Simulation summary

We ran r2SCAN+rVV10 on Ge3Sc2Se3Te3 (R3m, No. 160) (+3.6% biaxial strain in the (0001) plane) and found that its volume is 28 Å³/atom.
We ran Stillinger-Weber (force field) on ZnS (zinc sulphide) (P63mc, No. 186) (+0.75% uniaxial strain along [1-100]) and found that its volume is 20 Å³/atom. In experiments on unstrained ZnS (16-layer polytype, P63mc), the volume is 19.78 Å³/atom (diffraction).
When laitakarite (Bi4Se3) is calculated with rev-vdW-DF2, the volume is 31 Å³/atom. Experimentally, it has a volume of 30.08 Å³/atom (diffraction).
We ran MACE-MPA-0+D3(BJ) (machine-learned potential) on Ag2TeBr6 (R-3, No. 148) and found that its volume is 29 Å³/atom.
We ran HSE06 on Zr3Te (I-4) and found that its volume is 23 Å³/atom.
We ran mBEEF on ordered Na0.5Li0.5NbTe2 (P-3m1, No. 164) and found that its volume is 23 Å³/atom.
We ran PBEsol on In3Ni5 (Cmmm, No. 65) (-1.6% biaxial strain in the (010) plane) and found that its volume is 14 Å³/atom.
We ran GAM on V2Sr3Se7 (I4/mmm, No. 139) and found that its volume is 27 Å³/atom.
When NiSeO4 (Cmcm) is calculated with PBEsol (remark: not the ground state), the volume is 11 Å³/atom. Experimentally, it has a volume of 11.58 Å³/atom (diffraction).
When Pb4AuP2 (C2/m, No. 12) is calculated with HSE06, the volume is 28 Å³/atom.
We ran r2SCAN+rVV10 on MoTa4SSe9 (R3m, No. 160) (+1.2% biaxial strain in the (0001) plane) and found that its volume is 22 Å³/atom.
We ran r2SCAN on GdHgGa (P63/mmc) and found that its volume is 23 Å³/atom.
When PtPdFeMg (Pmma, No. 51) (Pmma order with 100% unlike pairs) is calculated with r2SCAN, the volume is 15 Å³/atom.
When ZnSb2O6 (zinc antimonate) (C2/m, No. 12) (at 10 GPa) is calculated with HSE06, the volume is 11 Å³/atom. In experiments on ZnSb2O6 (P42/mnm) at ambient pressure, the volume is 11.19 Å³/atom (diffraction).
We ran rVV10 on C10H8I2N2Ni (C2/c, No. 15) and found that its volume is 12 Å³/atom.
We ran PET-MAD-S 1.6+D3(BJ) (machine-learned potential) on SnTi4S10 (C2/m, No. 12) (+1.2% biaxial strain in the (001) plane) and found that its volume is 20 Å³/atom.
We ran PET-OMat-S (machine-learned potential) on CdPbS2 (R-3m, No. 166) (at 1.5 GPa) and found that its volume is 23 Å³/atom.
When CuCo9WTa (R3m, No. 160) is calculated with r2SCAN, the volume is 12 Å³/atom.
When GeSi4C (Imm2, No. 44) (+0.8% uniaxial strain along [010]) is calculated with PET-OMat-S (machine-learned potential), the volume is 17 Å³/atom.
When ZnCu2SiSSe3 (P1, No. 1) is calculated with HSE06, the volume is 21 Å³/atom.
We ran MS0 on Ti3TaC2Si2 (Pmm2, No. 25) and found that its volume is 14 Å³/atom.
We ran PBEsol on SrRu2Ga2 (I4/mmm) and found that its volume is 19 Å³/atom.
We ran r2SCAN on In6PSb5 (Pmm2, No. 25) and found that its volume is 33 Å³/atom.
We ran EAM (force field) on Pd3Co5 (R3m, No. 160) and found that its volume is 13 Å³/atom.
When InGa6P3As4 (R3m) is calculated with GFN1-xTB (tight binding), the volume is 23 Å³/atom.
When Ni2CuSe6 (C2/m) (+1% uniaxial strain along [010]) is calculated with r2SCAN (remark: doubtful: it relaxed to a cell whose proportions differ from the given one's by over 8%), the volume is 19 Å³/atom.
When MnLi2Cl4 (I-4, No. 82) is calculated with r2SCAN, the volume is 24 Å³/atom.
When Cu5PtCo (R3m, No. 160) (+2.4% biaxial strain in the (0001) plane) is calculated with HSEsol, the volume is 13 Å³/atom.
When Pt4Mg2B (Cmmm, No. 65) (at 9 GPa) is calculated with HSE06, the volume is 14 Å³/atom.
When C5H4N2Se2 (P21/m, No. 11) (+2% biaxial strain in the (010) plane) is calculated with r2SCAN+rVV10, the volume is 12 Å³/atom.
We ran r2SCAN+D3(BJ) on GaS (gallium(II) sulfide) (R-3m, No. 166) (-1.2% uniaxial strain along [11-20]) and found that its volume is 21 Å³/atom. As measured, unstrained GaS (P63/mmc) has a volume of 21.57 Å³/atom (diffraction).
We ran vdW-DF-cx on ordered Ta0.5Nb0.5W (Pmmm, No. 47) (+1.5% biaxial strain in the (001) plane) and found that its volume is 17 Å³/atom.